Simulation summary

crystal; symmetry; system; method; remark; result; observed
In3AlN4; Pm; +1.5% biaxial strain in the (100) plane; PBE+D3; -; direction-averaged hole mass mh (harmonic mean) 0.211 m_e; -
lithium silver chloride (Li5AgCl6); P-3m1; -; DFT (PBE); -; direction-averaged hole mass mh (harmonic mean) 3.507 m_e; -
1T-SnSe2; P-3m1; +1.8% shear strain between [1-100] and [0001]; PBEsol+D3; doubtful: the gap is so narrow that the bands may be inverted; direction-averaged hole mass mh (harmonic mean) 0.464 m_e; -
KAgO; I4/mmm; -; DFT-LDA; -; direction-averaged hole mass mh (harmonic mean) 3.010 m_e; -
ordered AlTe0.5Se0.5; -; sheet; r2SCAN+D3(BJ); -; direction-averaged hole mass mh (harmonic mean) 0.245 m_e; -
antiperovskite Ca3NSb; -; lattice parameters set to Ca3NBi values; DFT (PBEsol); -; "direction-averaged hole mass mh (harmonic mean) 0.146 m_e; Hill shear modulus 50.10 GPa; VRH Young's modulus 115.9 GPa; elastic tensor component C11 123.0 GPa; elastic tensor component C12 23.04 GPa"; -
barium zirconium titanium oxide (Ba2ZrTiO6); Pmm2; 4 GPa; DFT (PBE); doubtful; direction-averaged hole mass mh (harmonic mean) 1.264 m_e; -
BaSr2Cl6; P-6; -1.5% biaxial strain in the (0001) plane; DFT (r2SCAN); doubtful; direction-averaged hole mass mh (harmonic mean) 1.362 m_e; -
Mg3ZnGe2Si2N8; P1; -; DFT (PBEsol); -; direction-averaged hole mass mh (harmonic mean) 1.509 m_e; -
Mg4HfSiO8; C2/m; 16 GPa; DFT (PBE); doubtful; direction-averaged hole mass mh (harmonic mean) 3.576 m_e; -
CdMg2ZnS3Se; Cm; biaxially strained by -2.4% in the (001) plane; DFT-LDA; -; "direction-averaged hole mass mh (harmonic mean) 0.420 m_e; ΔE vs. the undeformed cell 5.379 meV per atom; average in-plane stress (σxx + σyy)/2 (tensile > 0) -1.588 GPa"; -
alpha-Ga2O3; R-3c; -1.5% biaxial strain in the (11-20) plane; DFT (PBE); doubtful; direction-averaged hole mass mh (harmonic mean) 1.377 m_e; -
GaBN2; R3m; -; DFT (PBEsol); -; "direction-averaged hole mass mh (harmonic mean) 0.582 m_e; Hill shear modulus 134.4 GPa; VRH Young's modulus 340.9 GPa; elastic tensor component C11 386.4 GPa; elastic tensor component C12 177.7 GPa"; -
potassium lanthanum titanium oxide (KLaTiO4); P4/nmm; +1.6% (001) biaxial strain, out-of-plane dimension fixed; DFT (PBEsol); doubtful; direction-averaged hole mass mh (harmonic mean) 5.600 m_e; -
Mg5ZnO6; C2/m; +1.5% biaxial strain in the (010) plane; DFT (PBE); doubtful; direction-averaged hole mass mh (harmonic mean) 1.512 m_e; -
SnBr2; Pnma; -; DFT-LDA; doubtful; direction-averaged hole mass mh (harmonic mean) 1.799 m_e; -
bronze-phase TiO2; -; -; DFT (r2SCAN); -; direction-averaged hole mass mh (harmonic mean) 3.765 m_e; TiO2 (anatase, I41/amd): hole mass 0.8 m_e
niobium oxide (Nb2O5); Pbam; uniaxially strained by -0.5% along [010]; revTPSS; -; direction-averaged hole mass mh (harmonic mean) 4.170 m_e; -
strontium tin zirconium oxide (SrSnZr2O6); Pmm2; -; PW91; doubtful; direction-averaged hole mass mh (harmonic mean) 2.120 m_e; -
magnesium titanium oxide (MgTiO3); R3m; -; WC; -; direction-averaged hole mass mh (harmonic mean) 1.421 m_e; -
cubic perovskite CaHfO3; Pm-3m; 9 GPa; DFT (r2SCAN); doubtful; direction-averaged hole mass mh (harmonic mean) 1.232 m_e; -
ordered AlSe0.5S0.5; -; sheet; DFT (PBEsol); -; direction-averaged hole mass mh (harmonic mean) 2.569 m_e; -
Hf2TiSiO8; I-4m2; +3.6% shear strain between [110] and [001]; DFT (PBEsol); doubtful; direction-averaged hole mass mh (harmonic mean) 5.027 m_e; -
Li2TaNbO6; P4/mmm; -; mBJ; doubtful; direction-averaged hole mass mh (harmonic mean) 1.832 m_e; -
Mg4GeSiO8; I-4; -; DFT (r2SCAN); doubtful; direction-averaged hole mass mh (harmonic mean) 4.408 m_e; -
Sn2BiTaO6; R-3; on the lattice of Pb2BiTaO6; vdW-DF-cx; -; direction-averaged hole mass mh (harmonic mean) 0.551 m_e; -
ordered Cd0.5Zn0.5S; P-4m2; -; AM05; -; direction-averaged hole mass mh (harmonic mean) 0.342 m_e; -
hexagonal WSi2; P6_222; biaxially strained by -3% in the (0001) plane; DFT (PBE); doubtful: the gap is so narrow that the bands may be inverted; direction-averaged hole mass mh (harmonic mean) 0.566 m_e; -
ordered Sn2.25Ge0.75O4; C222; lattice parameters set to Sn9Pb3O16 values; DFT (PBEsol); doubtful; direction-averaged hole mass mh (harmonic mean) 1.421 m_e; -
MgO; R-3m; +1.5% biaxial strain in the (0001) plane; DFT (PBEsol); doubtful; direction-averaged hole mass mh (harmonic mean) 1.242 m_e; -
Cd5HgS3Se3; Cm; -; WC; -; direction-averaged hole mass mh (harmonic mean) 0.142 m_e; -
α-Li2O; -; -; PBE+D4; -; "direction-averaged hole mass mh (harmonic mean) 1.357 m_e; Hill shear modulus 71.57 GPa; VRH Young's modulus 166.3 GPa; elastic tensor component C11 208.3 GPa; elastic tensor component C12 18.93 GPa"; Young's modulus 140 GPa (ceramic), C11 216 GPa, C12 21.5 GPa (300 K, inelastic neutron scattering)